Bi4SeTe5 [P2/m, monoclinic] by rev-vdW-DF2 -> median energy of the optical transitions 1.785 eV
WAlO4 [P-3m1, trigonal] by PET-OMat-S (machine-learned potential) -> volume 16 Å³ per atom [measured: WAlO4 (C2/m): volume 9.78 Å³/atom (diffraction)]
PtAg [R-3m, rhombohedral], (10-11) surface plane, t_film = 7.2 Å by HSE06 -> work function 4.9 eV
MnCoTe2 [P-4m2], sheet, 1 layer by LDA (remark: doubtful: the cells may be in different spin or electronic states, so their differences needn't come from the stated change) -> net magnetic moment 0.8 μB per atom
InGaSeTe [P63mc, hexagonal], In-site Pb (Pb_In), substitution level 1/8 by LDA+U (remark: doubtful: the moment doesn't fit the electron count, so bands are partly filled on this k-mesh) -> net spin moment of the cell 0.555 μB, largest spin moment on one atom 0.079 μB
CeFe2P2 [I4/mmm], (100) surface, 7.6 Å film by mBEEF -> calculated band gap 0.0 eV
B2 PdAl [Pm-3m, cubic] by LAK -> density of states within about 0.4 eV of the Fermi level 0.312 states/eV per atom
WPt2Cu [P4/mmm, tetragonal], (110) surface plane, t_film = 5.9 Å by SOGGA -> density of states within about 0.2 eV of the Fermi level 0.582 states/eV per atom
Pt2Cu13 [P-1, triclinic] by SG4 -> calculated band gap 0.0 eV
Y2IrNiAl [Imm2] by HSE06 -> formation energy -0.8 eV per atom
CsTlIn2I4 [P2/m, monoclinic], Cs-site Ba (Ba_Cs), substitution level 1/4 by PBEsol -> substitution energy -0.2 eV
Ag4Zn2SnSiO8 [P1] by r2SCAN (remark: doubtful) -> hole mass (harmonic mean over directions) 3.019 m_e
Zr2Ir6B [Fm-3m, cubic] by WC -> density of states within about 0.4 eV of the Fermi level 0.388 states/eV per atom
BaLa2FeS5 [I4/mcm], neutral La vacancy, 36-atom cell by HSE06 -> calculated widest gap near the Fermi level 0.774 eV, calculated gap between filled and empty levels 0.000 eV, net spin moment of the cell 19 μB, largest spin moment on one atom 3.777 μB
Nb5Ru3 [P4/mmm], (110) surface, 9.0 Å film by r2SCAN -> mean distance to the nearest neighbour 2.647 Å, distance between the film's outermost nuclei 6.936 Å, shortest distance between two atoms 2.540 Å
Au3Cu2 [C2/m, monoclinic] by HSE06 -> density of states within about 0.2 eV of the Fermi level 0.226 states/eV per atom
Ca3SnSe4 [Pm-3m, cubic] by PET-MAD-S 1.6 (machine-learned potential) -> bulk modulus 54 GPa
K6MnTe4 [P63mc, hexagonal], neutral Te vacancy (V_Te) (8-fold site), supercell of 44 atoms by r2SCAN -> largest shift of a host atom 0.236 Å
In4GaAlSb6 [P3m1], neutral In vacancy (site 1 of 4), 36-atom cell, from the pure elements by PBEsol (remark: doubtful) -> formation energy 2.0 eV
PtAu8Ag6 [R-3], neutral Pt-on-Au antisite (next to 5 Ag, 7 Au and 1 Pt), 30-atom cell, from the pure elements by LDA (remark: doubtful: it includes the strain energy of another functional's geometry) -> formation energy 0.3 eV
HfTaV2Ge2 [Cmcm, orthorhombic] by r2SCAN -> formation energy -0.6 eV per atom
CoNiAg14 [Cmmm] by mBEEF -> net magnetic moment 0.1 μB per atom
Mg7InSn2 [I4/mmm, tetragonal] by r2SCAN+SOC -> density of states within about 0.4 eV of the Fermi level 0.225 states/eV per atom
NbV2C2 [R-3m, rhombohedral] by HSE06 -> density of states within about 0.2 eV of the Fermi level 0.363 states/eV per atom
Zr5CSb3 [P63/mcm, hexagonal], neutral Zr vacancy (V_Zr) (17-fold site), supercell of 36 atoms by PBEsol -> density of states within about 0.4 eV of the Fermi level 0.476 states/eV per atom
Nb5Ir7 [Pmm2, orthorhombic] by TM -> density of states within about 0.4 eV of the Fermi level 0.804 states/eV per atom
ZrSSe [Pnma], (010) surface, 5.8 Å film by PBEsol -> calculated band gap 0.6 eV [measured: bulk ZrSSe (alloy, P-3m1): band gap 1.32 eV (optical absorption)]
Nb3Ir4Zn [P4/mmm, tetragonal], Zn-site Ga (Ga_Zn), substitution level 1/4 by r2SCAN -> density of states within about 0.4 eV of the Fermi level 0.717 states/eV per atom
UPdIn [P31m], neutral In-on-Pd antisite (next to 6 In and 3 U), 27-atom cell, from the pure elements by rVV10 (remark: doubtful: it includes the strain energy of another functional's geometry) -> formation energy 1.6 eV
MgSnP2O8 [C2/m, monoclinic] by PBEsol -> hole mass (harmonic mean over directions) 1.972 m_e, median energy of the optical transitions 11.00 eV
Ba2TiSnO6 [Fm-3m, cubic], neutral Ti self-interstitial (Ti_i), supercell of 40 atoms by HLE16 -> calculated widest gap near the Fermi level 1.071 eV, calculated gap between filled and empty levels 0.017 eV
VCoPt14 [P4/mmm, tetragonal] by r2SCAN -> density of states within about 0.4 eV of the Fermi level 1.089 states/eV per atom, spin polarisation near the Fermi level 4.82 %, largest spin moment on one atom 2.332 μB